DFT results

r2SCAN+rVV10 predicts that tetragonal ZrTi₄Co intermetallic (space group P4/mmm, tetragonal) has a ΔHf of -0.10 eV atom⁻¹.

SCAN+rVV10 predicts that tetragonal Ni₈Al intermetallic (space group I4/mmm, tetragonal) (remark: doubtful: it includes the strain energy of another functional's geometry) has a ΔHf of -0.19 eV atom⁻¹.

r²SCAN gives trigonal Sc₉Al₃O₂ (scandium aluminum oxide) (space group P-3m1, trigonal) (remark: doubtful: it includes the strain energy of another functional's geometry) a ΔHf of -1.19 eV atom⁻¹.

GGA-PBEsol gives orthorhombic LaLu₃As₄ (lanthanum lutetium arsenide) (space group Cmmm, orthorhombic) a ΔHf of -1.45 eV atom⁻¹.

GGA-PBEsol predicts that NbPt2Se4STe (space group Cm) has a ΔHf of -0.47 eV atom⁻¹.

MACE-MPA-0 (machine-learned potential) gives tetragonal CuInOTe (space group P4/nmm, tetragonal) a ΔHf of -0.67 eV atom⁻¹.

r2SCAN+rVV10 predicts that orthorhombic Hf₂VMoN₂ (hafnium vanadium molybdenum nitride) (space group Amm2, orthorhombic) has a ΔHf of -1.05 eV atom⁻¹.

HSE gives tetragonal La₂ZrO₂ (lanthanum zirconium oxide) (space group I4/mmm, tetragonal) a ΔHf of -1.82 eV atom⁻¹.

AM05 predicts that trigonal V₄Mo₃Ru₂ intermetallic (space group P-3m1, trigonal) has a ΔHf of -0.20 eV atom⁻¹.

GGA-PBEsol gives rhombohedral As₂Ga₂In₅Sb₅ (space group R3m, rhombohedral) a ΔHf of -0.10 eV atom⁻¹.

MACE-MPA-0 (machine-learned potential) predicts that CaPr2Sc2O7 (space group I4/mmm) has a ΔHf of -3.39 eV atom⁻¹.

MS0 gives cubic Ba₂Ru₂O₇ (barium ruthenium oxide) (space group Fd-3m, cubic) (remark: doubtful: it includes the strain energy of another functional's geometry) a ΔHf of -1.66 eV atom⁻¹.

GGA-PBEsol predicts that orthorhombic CdTiO₃ (cadmium titanium oxide) (space group Pnma, orthorhombic) has a ΔHf of -2.34 eV atom⁻¹. Measurements on CdTiO3 (R-3) find a formation enthalpy of -2.551 eV/atom (298 K, Barin's thermochemical tables).

r²SCAN predicts that NbCuAl (space group Imma) has a ΔHf of -0.37 eV atom⁻¹.

GGA-PBEsol predicts that Fe4Co3Pt2 (space group Imm2) has a ΔHf of -0.04 eV atom⁻¹.

DFT-LDA gives orthorhombic Nb₂TaMoSe₈ (niobium tantalum molybdenum selenide) (space group Pmm2, orthorhombic) (remark: doubtful: it includes the strain energy of another functional's geometry) a ΔHf of -0.82 eV atom⁻¹.